Relaxed structures from a DFT study of cubic SrTiO3 (Pm-3m) with La on 12.5% of the Sr sites (2.1×10²¹ cm⁻³); periodic array of neutral dopants, at the undoped r2SCAN lattice

They can include metastable forms, forms that only their symmetry keeps from distorting, and reference structures, such as a clean host or a free molecule. Many lattices were held, and may come from another functional.

A doped cell (LaSr7Ti8O24), relaxed in r2SCAN on the undoped crystal's lattice:
{"group": "Pm-3m", "cell": {"a": 7.813}, "sites": [["La", "1a", 0, 0, 0], ["O", "12i", 0, 0.246, 0.246], ["O", "12j", 0.249, 0.249, 0.5], ["Sr", "1b", 0.5, 0.5, 0.5], ["Sr", "3c", 0, 0.5, 0.5], ["Sr", "3d", 0, 0, 0.5], ["Ti", "8g", 0.2506, 0.2506, 0.2506]]}
